Computed values

According to HSE06 hybrid DFT, Na₂LaScSeS₃ (Pm) (biaxial ε_∥ = +1%, (010) plane) has a calculated bandgap energy of 2.87 eV.
According to optB86b-vdW, Zr₂Ga (I4/mcm) has a calculated bandgap energy of 0.00 eV. Experimentally, it has a band gap of 0 eV (C16, a metal, no gap).
At the r2SCAN meta-GGA level, Hf4GaAlN2 (P-6m2) shows a calculated bandgap energy of 0.00 eV.
At the DFT-LDA level, NaO₃ (P2₁) (uniaxial strain ∥ [001]: +1%) shows a calculated bandgap energy of 0.00 eV.
At the WC level, ZrW₂Si₆ (C222) shows a calculated bandgap energy of 0.00 eV.
According to r2SCAN meta-GGA, MoGe₂C₃ (P3m1) (cell parameters taken from MoSi₂C₃) has a calculated bandgap energy of 0.00 eV.
At the r2SCAN+rVV10 level, Mn₅SSe₃Te (R3m) (cell parameters taken from Zn₅SSe₃Te) shows a calculated bandgap energy of 0.00 eV.
According to DFT (PBEsol), MgZnO₂ (P-3m1) (uniaxial strain ∥ [0001]: -0.5%) has a calculated bandgap energy of 1.90 eV. As measured, MgZnO2 (alloy, P63mc) has a band gap of 4.5 eV (film).
At the PBEsol+DMFT level, CrC₄ (P4/mnc) shows a calculated bandgap energy of 0.00 eV.
At the HSE06 hybrid DFT level, Ni₆GeSi₂ (P-6) shows a calculated bandgap energy of 0.00 eV.
According to HSE06 hybrid DFT, Mo₂H (C2/m) has a calculated bandgap energy of 0.00 eV.
According to HISS+SOC, RhAg3Zn4 (P4/mmm) has a calculated bandgap energy of 0.00 eV.
At the BEEF-vdW level, Al2BiSbTe4 (P2/m) (on the lattice of Al2BiAsTe4) shows a calculated bandgap energy of 0.00 eV.
At the r2SCAN meta-GGA level, rock-salt BaO (Fm-3m) (at 4 GPa) shows a calculated bandgap energy of 2.21 eV. When BaO (Fm-3m) at ambient pressure is measured, the band gap is 3.8 eV.
At the evGW0@r2SCAN level, Ag₂Ga₂TeSe₃ (C2) (cell parameters taken from Ag₂Al₂TeSe₃) shows a calculated bandgap energy of 1.36 eV.
According to HSE06 hybrid DFT, Ta₂CrRuN₂ (P4mm) has a calculated bandgap energy of 0.00 eV.